First-principles data

* BaCuZn2 (Cmcm): PET-OMat-S (machine-learned potential) atomic volume 23.3 Å^3/atom
* TaVIr2 (I4/mmm, no. 139): r²SCAN atomic volume 14.9 Å^3/atom
* Ni2AgCu3 (P4/mmm): r²SCAN atomic volume 12.0 Å^3/atom
* NpCuPO (P4/nmm, no. 129): MACE-MPA-0 (machine-learned potential) atomic volume 14.8 Å^3/atom; vs expt.: volume = 14.57 Å³/atom (100 K, diffraction)
* Ru, +0.8% biaxial strain in the (0001) plane: HSE06 atomic volume 13.4 Å^3/atom; vs expt.: unstrained Ru (P63/mmc): volume = 13.57 Å³/atom (diffraction)
* chalcopyrite MgSiN2 (I-42d): PET-OMAD-S (machine-learned potential) atomic volume 10.6 Å^3/atom
* V5Tl (Cmmm, no. 65): LDA atomic volume 14.0 Å^3/atom
* Mn2S3 (R-3c, no. 167), -0.5% biaxial strain in the (0001) plane: PBEsol atomic volume 14.4 Å^3/atom
* Ti3AuIn2 (P4/mmm), -3% biaxial strain in the (001) plane: r²SCAN atomic volume 17.8 Å^3/atom
* ordered InSnSb0.25As0.75 (P-43m, no. 215): BEEF-vdW atomic volume 31.6 Å^3/atom
* Ga2TeSe2 (P1), +1.2% biaxial strain in the (001) plane: PBEsol atomic volume 27.2 Å^3/atom; vs expt.: unstrained Ga2TeSe2 (I41md): volume = 28.26 Å³/atom (diffraction)
* CuAl8 (I4/mmm, no. 139): PBEsol atomic volume 15.5 Å^3/atom